Compound & Space group & System & Method & Remark & Result & lab value \\
\hline
tetragonal InNi3 & I4/mmm & - & DFT-PBEsol & - & direction-averaged ρλ 9.179 10⁻¹⁶ Ω m²; resistivity–mean free path product in the basal plane 10.99 10⁻¹⁶ Ω m²; ρ0λ along c 6.905 10⁻¹⁶ Ω m²; VRH Poisson's ratio 0.355; longitudinal acoustic velocity (polycrystalline average) 5.140 km/s; isotropic aggregate VS 2.434 km/s & - \\
tetragonal GaInLi2Te4 & I-4 & - & DFT-HSE06 & - & atomic volume 31.6 A^3/atom & - \\
tetragonal CuIrTi & I4mm & - & DFT-r2SCAN & - & calculated Eg 0.00 eV & - \\
rhombohedral Hg8S3Se5 & R3m & - & PET-OMat-S+D3(BJ) (machine-learned potential) & - & elastic modulus C44 13.12 GPa; VRH Poisson's ratio 0.363; longitudinal acoustic velocity (polycrystalline average) 3.023 km/s; isotropic aggregate VS 1.401 km/s; Debye characteristic temperature from elastic data 154.5 K & - \\
monoclinic SnThCs2S4 & P2/m & - & DFT-PBEsol & - & lowest zone-center optical phonon frequency (negative if imaginary) 37.37 1/cm; ⟨ε∞⟩ 6.184; n∞ (orientational average) 2.487 & - \\
orthorhombic RhAsTe & Pca21 & - & DFT-HSE06 & - & calculated Eg (direct) 1.405 eV & - \\
monoclinic ZnCdMg2SeS3 & Cm & - & DFT-r2SCAN & - & maximum phonon frequency at Γ (simulation cell) 354.4 1/cm; E_mix (ref. Mg2CdZnSe4 and Mg2CdZnS4, both Cm) 4.504 meV/atom & - \\
orthorhombic FeAs2 (iron diarsenide) & Pnnm & - & DFT-r2SCAN & - & formation enthalpy -0.14 eV atom⁻¹ & formation enthalpy = -86 kJ/mol (powder, high-temperature calorimetry by Stolyarova) \\
tetragonal Cd2SeS & P-4m2 & 2/2 SL & Stillinger-Weber (force field) & - & atomic volume 26.2 A^3/atom & - \\
tetragonal PtRh2Cu & I-4m2 & - & DFT-r2SCAN & - & atomic volume 13.6 A^3/atom & - \\
Ge3Te & P4/mmm & - & MACE-MPA-0 (machine-learned potential) & - & atomic volume 23.5 A^3/atom & - \\
Ti2Rh2BiAs & P-4m2 & - & HSEsol & - & atomic volume 17.7 A^3/atom & - \\
orthorhombic Hg2Be2STe3 & Pmm2 & (001)-plane biaxial strain: -1% & DFT-HSE06 & - & a-axis length 4.061 Å; unit-cell parameter b 4.126 Å; lattice parameter c 12.29 Å; mass density 6.726 g/cc; ⟨dNN⟩ 2.503 Å; shortest Hg–neighbor distance in the first coordination shell 2.579 Å & - \\
monoclinic Zn3Mg2Se3TeS & Cm & - & DFT (LDA) & doubtful & orientationally averaged effective hole mass (harmonic average) 0.577 m₀ & - \\
orthorhombic HgZn3S3Te & Pmm2 & using the Cd3HgS3Te cell parameters & DFT-PBEsol & without LO-TO splitting & maximum zone-center phonon frequency (no LO-TO splitting) 240 1/cm & - \\
tetragonal In2Au3AgY6 & I4mm & - & DFT-PBEsol & - & density of states within about 0.4 eV of the Fermi energy 0.729 states/eV per atom; G_VRH 32.60 GPa; E_Hill 86.09 GPa; maximum phonon frequency at Γ (simulation cell) 177.3 1/cm; E_mix (ref. Y3Ag2In and Y3Au2In, both P4/mmm) -2.539 meV/atom; VRH Poisson's ratio 0.320 & - \\
tetragonal Ir6RuZr & P4/mmm & - & MACE-MPA-0 (machine-learned potential) & - & bulk modulus B0 321 GPa & - \\
trigonal Zn2Cu2LaBa & P-3m1 & - & DFT-HSE06 & - & lowest zone-center optical phonon frequency (negative if imaginary) 42.22 1/cm & - \\
hexagonal InCu2Au3 & P-6m2 & - & DFT-PBEsol & - & elastic modulus C44 40.90 GPa; VRH Poisson's ratio 0.420; longitudinal acoustic velocity (polycrystalline average) 3.434 km/s; isotropic aggregate VS 1.274 km/s; Debye characteristic temperature from elastic data 170.7 K & - \\
monoclinic Zr3HfNa2N6 & Cm & - & MACE-MPA-0 (machine-learned potential) & - & isotropic aggregate VS 3.340 km/s; Debye characteristic temperature from elastic data 468.4 K & - \\
trigonal Al2Ga2YLa & P-3m1 & - & DFT-PBEsol & - & elastic modulus C33 71.97 GPa; elastic modulus C44 60.08 GPa; unscreened plasma energy averaged over polarisation directions 3.834 eV; Drude plasma frequency for light polarized in the basal plane 4.244 eV; c-axis Drude plasma frequency 2.844 eV; direction-averaged ρλ 17.30 10⁻¹⁶ Ω m² & - \\
monoclinic AgBiO3 (silver bismuthate) & C2/m & - & GAM & - & atomic volume 16.6 A^3/atom & AgBiO3 (R-3): volume = 14.81 Å³/atom (diffraction) \\
rhombohedral Al7P4As2Sb & R3m & - & DFT-PBEsol & without LO-TO splitting & maximum zone-center phonon frequency (no LO-TO splitting) 450 1/cm & - \\
monoclinic InTe (indium monotelluride) & C2/m & - & HSE06+D3(BJ) & without LO-TO splitting & maximum zone-center phonon frequency (no LO-TO splitting) 215 1/cm & - \\
orthorhombic SnNi2Zr2 & Cmmm & +1.5% biaxial strain parallel to (010), zero out-of-plane strain & DFT-PBEsol & - & lowest zone-center optical phonon frequency (negative if imaginary) 85.37 1/cm & - \\
WV2S6 & R-3 & - & r2SCAN+rVV10 & without LO-TO splitting & maximum zone-center phonon frequency (no LO-TO splitting) 442 1/cm & - \\
antiperovskite Sr3SnO & Pm-3m & -2.4% biaxial strain in the (001) plane & DFT-r2SCAN & - & E_strain 11.31 meV/atom; ⟨σ∥⟩ (tension positive) -2.947 GPa & - \\
GaAlB2N4 & R3m & at 6 GPa & DFT-r2SCAN & - & atomic volume 8.2 A^3/atom & - \\
rhombohedral SnPb6Se7 & R-3m & - & PET-MAD-S 1.6 (machine-learned potential) & - & formation enthalpy -0.65 eV atom⁻¹ & - \\
trigonal IrRbSe2 & P-3m1 & - & DFT-PBEsol & - & bulk modulus B0 63 GPa & - \\
cubic AlMn2Mo & Fm-3m & -4.5% biaxial strain parallel to (001), zero out-of-plane strain & DFT-r2SCAN & doubtful & density of states within about 0.2 eV of the Fermi energy 0.494 states/eV per atom; mean carrier speed at the Fermi energy 3.235 10⁵ m/s; DOS spin polarization near EF 15.93 %; largest local magnetic moment (spin contribution) 3.160 Bohr magnetons; E_strain 56.83 meV/atom; ⟨σ∥⟩ (tension positive) -15.17 GPa & - \\
rhombohedral AgInSe2 (silver indium selenide) & R-3m & (11-20)-plane biaxial strain: -1.5% & TM & - & density of states within about 0.2 eV of the Fermi energy 0.250 states/eV per atom; mean carrier speed at the Fermi energy 3.693 10⁵ m/s & - \\